Computed values

At the DFT (PBEsol) level, Mn-site vanadium in pyrolusite (manganese dioxide) (site fraction 1/8) shows a unit-cell edge length a of 4.401 Å, a lattice parameter c of 2.818 Å, an average bond length at the dopant site (6 nearest neighbors) of 1.869 Å and a relative change in volume per atom of 0.996 %.

At the DFT (PBE) level, Hf1 Ru2 Si2 Sr1 in P4mm, No. 99 shows a unit-cell edge length a of 4.153 Å and a lattice parameter c of 7.148 Å.

At the DFT (r2SCAN) level, B11 ZrAg in P4/nmm, No. 129 shows a unit-cell edge length a of 3.479 Å, a lattice parameter c of 6.612 Å, a D_calc of 8.263 g/cc, a ⟨d_NN⟩ of 2.907 Å and a shortest nearest-neighbor distance of 2.875 Å. Experimentally, it has a = 3.47 Å (TiCu type (B11)).

According to DFT (r2SCAN), the point defect O_N (site 2 of 5) in Ga6 N5 P1 in P3m1, No. 156 (site fraction 1/15) has a unit-cell edge length a of 3.305 Å, a lattice parameter c of 16.29 Å, an average bond length at the dopant site (4 nearest neighbors) of 2.069 Å and a relative change in volume per atom of 1.246 %.

According to DFT (PBEsol), Li1 Na1 O4 Ti2 in C2/m, No. 12 has a unit-cell edge length a of 10.60 Å, a unit cell dimension b of 2.921 Å, a lattice parameter c of 5.074 Å, a D_calc of 4.056 g/cc, a ⟨d_NN⟩ of 2.078 Å and an interaxial angle β in the conventional cell of 98.70 °.

At the DFT (PBE) level, a sheet of TaNbW2S8 shows a unit-cell edge length a of 6.552 Å, a unit cell dimension b of 11.37 Å and an out-of-plane distance between the outermost atoms of 3.135 Å.

According to DFT (PBEsol), zinc silicate phase II has a unit-cell edge length a of 7.033 Å and a lattice parameter c of 6.437 Å. In experiments on Zn2SiO4 (I-42d), a = 7.007, c = 6.464 Å (diffraction structure refinement).

At the DFT (PBE) level, the point defect Ge_Si in FeB-type titanium monosilicide in Pnma, No. 62 (doped with 12.5% germanium) shows a unit-cell edge length a of 6.558 Å, a unit cell dimension b of 3.666 Å, a lattice parameter c of 5.026 Å, an average bond length at the dopant site (9 nearest neighbors) of 2.623 Å and a relative change in volume per atom of 1.040 %.

At the DFT (PBE) level, Bi substituting for Sn in SnGe2 in P-3m1 (1 in 8) shows a unit-cell edge length a of 4.296 Å, a lattice parameter c of 10.70 Å, an average bond length at the dopant site (4 nearest neighbors) of 2.863 Å and a relative change in volume per atom of 1.591 %.

According to DFT (PBEsol), the point defect Fe_Re in hexagonal close-packed rhenium (site fraction 1/36) has a unit-cell edge length a of 2.743 Å, a lattice parameter c of 4.434 Å, an average bond length at the dopant site (12 nearest neighbors) of 2.695 Å and a relative change in volume per atom of -0.775 %.

According to PBE+D3(BJ), the point defect P_As (site 7 of 7) in As7 Sb1 in Pm, No. 6 (site fraction 1/28) has a unit-cell edge length a of 6.649 Å, a unit cell dimension b of 3.849 Å, a lattice parameter c of 7.185 Å, an average bond length at the dopant site (3 nearest neighbors) of 2.448 Å and a relative change in volume per atom of -0.676 %.

According to PBE+D3(BJ), α-tin monoxide has a unit-cell edge length a of 3.838 Å, a lattice parameter c of 4.748 Å, a D_calc of 6.397 g/cc, a ⟨d_NN⟩ of 2.243 Å and a mean interlayer spacing ⟨d⟩ of 4.748 Å. As measured, SnO (P4/nmm) has a = 3.79, c = 4.83 Å (romarchite) and a density of 6.446 g/cm³ (tetragonal).

According to DFT (PBE), CuAlTe2 (copper aluminum ditelluride) in R-3m, No. 166 has a unit-cell edge length a of 4.012 Å, a lattice parameter c of 19.54 Å, a D_calc of 6.323 g/cc, a ⟨d_NN⟩ of 2.823 Å and a shortest nearest-neighbor distance of 2.815 Å. Experimentally, CuAlTe2 (chalcopyrite, I-42d) has a density of 5.5 g/cm³.

At the DFT (PBE) level, Co1 Ni1 Si6 Ti1 in I4mm, No. 107 shows a unit-cell edge length a of 3.658 Å, a lattice parameter c of 19.19 Å, a D_calc of 4.319 g/cc, a ⟨d_NN⟩ of 2.355 Å and a shortest nearest-neighbor distance of 2.273 Å.

At the DFT (r2SCAN) level, Ge1 O8 Si2 Ti1 in Immm, No. 71 shows a unit-cell edge length a of 5.593 Å, a unit cell dimension b of 6.121 Å and a lattice parameter c of 6.199 Å.

According to DFT (PBEsol), Co1 Cu1 in P-6m2, No. 187 has a unit-cell edge length a of 2.461 Å, a lattice parameter c of 4.184 Å, a D_calc of 9.269 g/cc, a ⟨d_NN⟩ of 2.461 Å and a shortest nearest-neighbor distance of 2.461 Å.

According to DFT (PBE), the point defect In_Si in Ge3 O8 Si1 in Cmmm, No. 65 (site fraction 1/4) has a unit-cell edge length a of 6.341 Å, a unit cell dimension b of 6.314 Å, a lattice parameter c of 5.784 Å, an average bond length at the dopant site (6 nearest neighbors) of 2.086 Å and a relative change in volume per atom of 3.831 %.

According to DFT (PBE), Ge1 N8 Si4 Sn1 in Pm, No. 6 has a unit-cell edge length a of 7.946 Å, a unit cell dimension b of 3.039 Å and a lattice parameter c of 7.974 Å.

At the DFT (PBEsol) level, cubic perovskite barium zirconate shows a unit-cell edge length a of 4.182 Å, a D_calc of 6.280 g/cc, a ⟨d_NN⟩ of 2.264 Å and an average bond length from Zr to its 6 closest atoms of 2.091 Å. When it is measured, a = 4.192 Å (cubic perovskite) and the density is 6.26 g/cm³ (cubic, theoretical (X-ray) density).

According to DFT (PBEsol), zinc-blende aluminum phosphide has a unit-cell edge length a of 5.476 Å, a D_calc of 2.344 g/cc, a ⟨d_NN⟩ of 2.371 Å and a shortest nearest-neighbor distance of 2.371 Å. Experiment gives AlP (F-43m) a = 5.467 Å (300 K) and a density of 2.4 g/cm³ (cubic, 300 K).

At the DFT (PBE) level, Al5 As1 P4 in R3m, No. 160 shows a unit-cell edge length a of 3.924 Å, a lattice parameter c of 48.07 Å, a D_calc of 2.593 g/cc, a ⟨d_NN⟩ of 2.391 Å and a shortest nearest-neighbor distance of 2.383 Å.

According to DFT (PBEsol), C1 N1 Ti2 in P4/mmm, No. 123 has a unit-cell edge length a of 3.004 Å and a lattice parameter c of 4.247 Å.

At the DFT (PBE) level, a (110) slab of TiO2 (titanium dioxide) (≈10-Å-thick layer) shows a unit-cell edge length a of 2.965 Å, a unit cell dimension b of 6.571 Å, a ⟨d_NN⟩ of 1.901 Å and an out-of-plane distance between the outermost atoms of 9.012 Å.

According to DFT (PBE), Ge2 Ni1 Pd1 in Pmn21, No. 31 has a unit-cell edge length a of 3.567 Å, a unit cell dimension b of 5.621 Å, a lattice parameter c of 6.087 Å, a D_calc of 8.448 g/cc, a ⟨d_NN⟩ of 2.440 Å and a shortest nearest-neighbor distance of 2.430 Å.

According to DFT (PBEsol), a (110) slab of InP (indium phosphide) (≈8-Å-thick layer) has a unit-cell edge length a of 4.150 Å, a unit cell dimension b of 5.870 Å, a ⟨d_NN⟩ of 2.522 Å and an out-of-plane distance between the outermost atoms of 6.741 Å.

According to PBE+D3(BJ), the point defect Bi_Pt (next to 6 Se) in Pt1 S1 Se1 in P3m1, No. 156 (site fraction 1/8) has a unit-cell edge length a of 3.661 Å, a lattice parameter c of 10.51 Å, an average bond length at the dopant site (6 nearest neighbors) of 2.775 Å and a relative change in volume per atom of 3.144 %.

At the DFT (PBEsol) level, the point defect Ge_As in As2 Ba2 Mn3 O2 in I-4m2, No. 119 (site fraction 1/8) shows a unit-cell edge length a of 4.056 Å, a lattice parameter c of 19.78 Å, an average bond length at the dopant site (4 nearest neighbors) of 2.471 Å and a relative change in volume per atom of 0.019 %.

According to DFT (PBEsol), the point defect Ru_Co (next to 6 Co, 1 Ge and 6 Si) in Co4 Ge1 Si3 in R3, No. 146 (site fraction 1/16) has a unit-cell edge length a of 6.285 Å, a lattice parameter c of 7.757 Å, an average bond length at the dopant site (13 nearest neighbors) of 2.589 Å and a relative change in volume per atom of 1.533 %.

According to DFT (PBEsol), Al substituting for Co (next to 10 Co and 2 Ru) in RuCo6 in C2/m (16.7% Al) (remark: doubtful) has a unit-cell edge length a of 7.886 Å, a unit cell dimension b of 3.547 Å, a lattice parameter c of 5.616 Å, an average bond length at the dopant site (12 nearest neighbors) of 2.530 Å and a relative change in volume per atom of 3.111 %.

According to DFT (PBEsol), C3 N1 Ti4 in R-3m, No. 166 has a unit-cell edge length a of 3.022 Å, a lattice parameter c of 29.57 Å, a D_calc of 5.144 g/cc, a ⟨d_NN⟩ of 2.121 Å and a shortest nearest-neighbor distance of 2.107 Å.

According to DFT (PBE), Hf1 N4 Nb1 Ti2 in P3m1, No. 156 has a unit-cell edge length a of 3.011 Å and a lattice parameter c of 10.64 Å.

According to DFT (PBEsol), La1 Zn5 in P6/mmm, No. 191 has a unit-cell edge length a of 5.366 Å, a lattice parameter c of 4.191 Å, a D_calc of 7.400 g/cc, a ⟨d_NN⟩ of 2.688 Å and an average bond length from Zn to its 6 closest atoms of 2.621 Å. Measurements on it find a = 5.427, c = 4.225 Å (CaCu5 type).